Calculated properties

## Ba4SrB3N6 [Im-3m]
r²SCAN results
lattice parameter a: 8.004 Å

## Zr2Sn3S7Se3 [Cm]
HSE06+D3 results
lattice parameter a: 22.87 Å
b: 3.696 Å
c: 8.927 Å
density: 4.524 g/cm^3
mean nearest-neighbour (NN) spacing: 2.574 Å
angle between the a and c axes of the conventional cell: 103.3 deg

## Sr2NbN3 [C2/c]
HSE06 results
lattice parameter a: 6.018 Å
b: 11.22 Å
c: 12.55 Å
angle between the a and c axes of the conventional cell: 92.42 deg
measured: a = 5.986, b = 11.227, c = 12.546 Å (cell quoted from ICSD 51028, on the paper's own axes)

## AlNi6Cu [P4/mmm]
r²SCAN results
lattice parameter a: 3.510 Å
c: 7.042 Å
density: 8.474 g/cm^3
mean nearest-neighbour (NN) spacing: 2.479 Å
average nearest-neighbor distance around Al (CN = 12): 2.489 Å

## As2S2Se, substitutional Pb on the As site (PbAs) (site 2 of 2) in a sheet, 1 in 8
r²SCAN results
lattice parameter a: 9.560 Å
b: 11.94 Å
thickness d from the bottommost to the topmost atom: 3.587 Å
average nearest-neighbor distance at the 3-coordinate dopant site: 2.737 Å
per-atom area change ΔA/A_0: 0.983 %

## L10 NiPt [P4/mmm], Cd substituting for Pt, 12.5% Cd
PBEsol results
lattice parameter a: 2.700 Å
c: 3.569 Å
average nearest-neighbor distance at the 12-coordinate dopant site: 2.676 Å
ΔV/V (per-atom volumes): 1.424 %

## ordered In0.75Ga0.25P [R3m], substitutional Tl on the In site (TlIn) (site 2 of 6), 1 in 18
r²SCAN results
lattice parameter a: 4.100 Å
c: 80.60 Å
average nearest-neighbor distance at the 4-coordinate dopant site: 2.581 Å
ΔV/V (per-atom volumes): 0.275 %

## MgPt6Bi [P4/mmm]
r²SCAN results
lattice parameter a: 4.010 Å
c: 8.124 Å

## Rb2LiHgF6 [Fm-3m]
PBEsol results
lattice parameter a: 8.467 Å
density: 5.390 g/cm^3
mean nearest-neighbour (NN) spacing: 2.253 Å
average nearest-neighbor distance around Rb (CN = 12): 2.994 Å

## La2Cu3Al [P63/mmc]
r²SCAN results
lattice parameter a: 5.640 Å
c: 8.444 Å

## Sr3Ti2SnO9 [P-3m1], substitutional Fe on the Ti site (FeTi), 1 in 4
r²SCAN results
lattice parameter a: 5.579 Å
c: 6.850 Å
average nearest-neighbor distance at the 6-coordinate dopant site: 1.930 Å
ΔV/V (per-atom volumes): -0.782 %

## Sc4PAsSb2 [P2/m]
r²SCAN results
lattice parameter a: 6.852 Å
b: 3.951 Å
c: 6.993 Å

## CsOsNO3 [Pnma], substitutional F on the O site (FO) (3-fold site), 1 in 12
r²SCAN results
lattice parameter a: 8.381 Å
b: 7.290 Å
c: 8.111 Å
mean distance between the dopant and the closest atom: 1.947 Å
ΔV/V (per-atom volumes): 0.003 %

## SnHfGe2O7 [C2], Ga substituting for Ge, 25% Ga
HSE06 results
lattice parameter a: 7.144 Å
b: 8.636 Å
c: 4.917 Å
average nearest-neighbor distance at the 4-coordinate dopant site: 1.868 Å
ΔV/V (per-atom volumes): -1.359 %

## Sc8SiAs3Te4 [R-3m]
r²SCAN results
lattice parameter a: 7.970 Å
c: 20.04 Å

## Au3In [Pm-3m]
r²SCAN results
lattice parameter a: 4.192 Å

## L12 FePt3, substitutional Pb on the Pt site (PbPt), 1 in 24
r²SCAN results
remark: not the ground state
lattice parameter a: 3.913 Å
average nearest-neighbor distance at the 12-coordinate dopant site: 2.836 Å
ΔV/V (per-atom volumes): 1.811 %

## Ta4Pt [I4/m]
r²SCAN results
lattice parameter a: 7.134 Å
c: 3.413 Å

## CuGa5O8 [F-43m], substitutional N on the O site (NO) (next to 4 Ga), 1 in 16
r²SCAN results
lattice parameter a: 8.320 Å
average nearest-neighbor distance at the 4-coordinate dopant site: 1.934 Å
ΔV/V (per-atom volumes): -0.246 %

## NbMoGe4 [C2/m], substitutional Re on the Mo site (ReMo), 1 in 6
r²SCAN results
lattice parameter a: 8.981 Å
b: 3.340 Å
c: 6.717 Å
average nearest-neighbor distance at the 10-coordinate dopant site: 2.731 Å
ΔV/V (per-atom volumes): -0.354 %

## AgAlSnSe4 [Imma]
r²SCAN results
lattice parameter a: 7.708 Å
b: 7.958 Å
c: 11.01 Å

## MgCd2O3 [Cmc21], substitutional Zn on the Cd site (ZnCd), 1 in 12
PBEsol results
lattice parameter a: 10.43 Å
b: 6.017 Å
c: 5.453 Å
average nearest-neighbor distance at the 4-coordinate dopant site: 2.000 Å
ΔV/V (per-atom volumes): -1.662 %

## CuO [P42/mmc]
r²SCAN results
lattice parameter a: 2.894 Å
c: 5.126 Å

## ZrGeO4 [C2/c], Na substituting for Zr, 1 in 4
r²SCAN results
lattice parameter a: 6.899 Å
b: 10.55 Å
c: 4.964 Å
average nearest-neighbor distance at the 8-coordinate dopant site: 2.419 Å
ΔV/V (per-atom volumes): 2.120 %